Computed values

| compound | space group | case | theory | remark | result | lab value |
|---|---|---|---|---|---|---|
| magnesium molybdenum oxide Mg3MoO6 | R-3, rhombohedral | - | DFT-r2SCAN | - | average volume per atom 10.8 Å3/atom | - |
| CaGeN2 | I-42d, tetragonal | - | DFT-r2SCAN | - | total magnetic moment per atom 0.00 μB per atom | - |
| Ti16Ru15Sb | Fm-3m | - | r2SCAN, harmonic | - | lowest zone-centre optical mode frequency calculated with r2SCAN (negative if imaginary) 109 cm⁻¹; max. phonon frequency at q = 0 (r2SCAN, without NAC) 378 cm⁻¹; ω_min at cell-doubling q-points (r2SCAN, negative if imaginary) 81 cm⁻¹; r2SCAN most negative phonon frequency (0 if no imaginary modes) 0 cm⁻¹; maximum phonon frequency (r2SCAN) 378 cm⁻¹; r²SCAN mean phonon frequency 211 cm⁻¹ | - |
| rhodium tin bismuth antimonide Rh4SnBi4Sb3 | P1, triclinic | (-111) surface plane | r2SCAN+rVV10 | - | γ_surf 1.10 J/m² | - |
| zinc beryllium telluride ZnBe3Te4 | P-43m, cubic | - | HSEsol | - | ΔE_f -0.50 eV per atom | - |
| Nb2CBi | P-3m1, trigonal | - | DFT-r2SCAN | - | total magnetic moment per atom 0.00 μB per atom | - |
| Zr2CrAl3 intermetallic | R-3m, rhombohedral | - | DFT-r2SCAN | - | total magnetic moment per atom 0.00 μB per atom | - |
| barium erbium ruthenium oxide Ba4ErRu3O12 | C2/m, monoclinic | - | DFT-r2SCAN | 4f moments left out; the magnetic order is undecided | maximum magnetic moment on an individual atom 1.29 μ_B; net magnetization 0.00 T | - |
| Mg7W3Mo3(OH)2N12 | P3m1, trigonal | - | r2SCAN+rVV10 | - | ΔE_f -1.25 eV per atom | - |
| Mg5ScNb5SiO21 | P1, triclinic | - | r2SCANh | - | volumetric mass density 4.02 g/cm³; ΔE vs. competing phases 59 meV per atom | - |
| ThMgAsN | P4/nmm, tetragonal | - | DFT-r2SCAN | - | total magnetic moment per atom 0.00 μB per atom | - |
| hafnium titanium oxide Hf2TiO6 | P-1, triclinic | - | DFT-HSE06 | - | theoretical min. direct gap 5.14 eV | - |
| platinum vanadium oxide PtVO4 | I41md, tetragonal | (100) surface plane | HSE06, as a correction to r2SCAN+rVV10 | - | ionisation potential at the HSE06 level 6.97 eV; HSE06 electron affinity of the most stable surface 4.88 eV | - |
| strontium titanium oxide Sr2Ti6O13 | C2/m, monoclinic | - | r2SCAN+U | - | average volume per atom 12.4 Å3/atom | volume = 12.38 Å³/atom (diffraction) |
| PdTi7Si16O48 | P1, triclinic | (110) surface plane | DFT-r2SCAN | - | γ_surf 0.73 J/m² | - |
| EuAg7GaSn3Te4Se8 | P1, triclinic | - | r2SCAN+rVV10 | - | bulk modulus 35 GPa | - |
| LaCdTiNbO7 | Imma, orthorhombic | - | DFT-PBEsol | - | total magnetic moment per atom 0.00 μB per atom | - |
| CsAlTaSi2N5 | Cm | - | DFT-r2SCAN | - | volumetric mass density 3.59 g/cm³; ΔE vs. competing phases 78 meV per atom; cohesive energy of the solid 5.73 eV per atom; DOS at the Fermi level 0.15 per eV per atom | - |
| copper antimonide CuSb | P63/mmc, hexagonal | (10-11) surface plane | DFT-r2SCAN | - | γ_surf 0.61 J/m² | - |
| silver copper niobium telluride Ag2CuNbTe4 | P-42m, tetragonal | - | DFT-r2SCAN | - | ΔE_f -0.33 eV per atom | - |
| AgS2O7 | C2/c | - | DFT-r2SCAN | - | bulk modulus 16 GPa | - |
| LiNiSn intermetallic | P-62m, hexagonal | - | DFT-r2SCAN | - | total magnetic moment per atom 0.06 μB per atom | - |
| Sr2Sb2O7 | Fd-3m, cubic | (111) surface plane | DFT-r2SCAN | - | γ_surf 1.54 J/m² | - |
| Cs6Sb2Se7 | P21/m, monoclinic | - | HSE06+D3 | - | theoretical electronic band gap 2.14 eV | - |